{"formula": "FeSi2", "sg": "Fm-3m", "measured": "FeSi2 (P4/mmm): volume = 12.88 Å³/atom (diffraction)", "xc": "DFT-PBEsol", "volume per atom [Å³/atom]": 12.7}
{"formula": "La₂Fe₂CoPtB₄", "sg": "No. 21", "case": "uniaxial [001] strain of -1.5%", "xc": "PET-MAD-S 1.6 (machine-learned potential)", "volume per atom [Å³/atom]": 14.0}
{"formula": "TiPt2CoGe2", "sg": "P-6m2", "case": "at 3 GPa", "xc": "PET-OMat-S (machine-learned potential)", "volume per atom [Å³/atom]": 14.6}
{"formula": "Ti2Ni7", "sg": "Fmmm", "xc": "EAM (force field)", "volume per atom [Å³/atom]": 12.3}
{"formula": "HgZn₃Se₃Te", "sg": "No. 156", "xc": "DFT-r2SCAN", "volume per atom [Å³/atom]": 25.7}
{"formula": "Si₆C₅Sn", "sg": "No. 156", "case": "pressure: 1.5 GPa", "xc": "r²SCAN+rVV10", "volume per atom [Å³/atom]": 12.5}
{"formula": "Ba₂Co₃P₃", "sg": "No. 71", "xc": "DFT-PBEsol", "volume per atom [Å³/atom]": 19.1}
{"formula": "SiSe2", "sg": "C2", "measured": "SiSe2 (Ibam): volume = 28.25 Å³/atom (diffraction)", "xc": "DFT-HSE06", "volume per atom [Å³/atom]": 33.0}